First-principles data

[r²SCAN+SOC] LaYPdCu (Amm2, No. 38): heat of formation = -0.53 eV/atom
[DFT (PBEsol)] Pd3InSnSe2 (R-3m): heat of formation = -0.45 eV/atom
[PET-OMAD-S (machine-learned potential)] ScAlRu2 (Fm-3m): heat of formation = -0.54 eV/atom
[DFT (PBEsol)] Li3AgSi2O6 (P21): heat of formation = -2.22 eV/atom
[vdW-DF3-opt1] MgBeSi2P4 (I-4, No. 82): heat of formation = -0.38 eV/atom
[PET-MAD-S 1.6 (machine-learned potential)] Ca2ZnSi (Amm2, No. 38): heat of formation = -0.43 eV/atom
[DFT (LDA)] CuAu-ordered CuInS2: heat of formation = -0.58 eV/atom; vs observed: CuInS2 (I-42d): formation enthalpy = -221.7 kJ/mol
[TPSS] In2Al4N3P3 (Cm, No. 8) (remark: doubtful: it includes the strain energy of another functional's geometry): heat of formation = -0.56 eV/atom
[DFT (PBEsol)] PbWF6 (P312, No. 149): heat of formation = -2.25 eV/atom
[PET-OMat-S (machine-learned potential)] Pd2AuAl (P4/mmm): heat of formation = -0.63 eV/atom
[DFT (LDA)] Sn3PtS7Te (R3m, No. 160) (remark: doubtful: it includes the strain energy of another functional's geometry): heat of formation = -0.43 eV/atom
[hybrid DFT (HSE06)] Sc6Sn2N (Fm-3m): heat of formation = -0.88 eV/atom